Calculated properties

At the DFT (PBE) level, Mg$_{3}$CuO$_{4}$ (P2/m, monoclinic) shows a v$_{L}$ (polycrystal) of 7.707 km/s, an aggregate shear-wave velocity V$_{S}$ of 4.230 km/s and a Debye temperature Θ$_{D}$ from the average sound velocity of 660.1 K. According to MACE-MPA-0 (machine-learned potential), pyrite-type PdS2 (Pa-3) (remark: doubtful: the cell is unstable against strain in DFT) has a v$_{L}$ (polycrystal) of 4.087 km/s, an aggregate shear-wave velocity V$_{S}$ of 1.817 km/s and a Debye temperature Θ$_{D}$ from the average sound velocity of 235.8 K. Experimentally, SrSi2 (P4332) has a Debye temperature of 380 K (polycrystal, from elastic constants, quoted from Hashimoto et al.). According to DFT (PBEsol), α-strontium disilicide has a v$_{L}$ (polycrystal) of 5.504 km/s, an aggregate shear-wave velocity V$_{S}$ of 3.022 km/s and a Debye temperature Θ$_{D}$ from the average sound velocity of 353.7 K. When Mg (P63/mmc) is measured, the longitudinal speed of sound is 5.8 km/s, the transverse speed of sound is 3050 m/s (298 K, annealed) and the Debye temperature is 400 K (calorimetric, low-temperature limit). According to MACE-MPA-0 (machine-learned potential), Mg (Fm-3m) has a v$_{L}$ (polycrystal) of 5.540 km/s, an aggregate shear-wave velocity V$_{S}$ of 2.881 km/s and a Debye temperature Θ$_{D}$ from the average sound velocity of 338.0 K.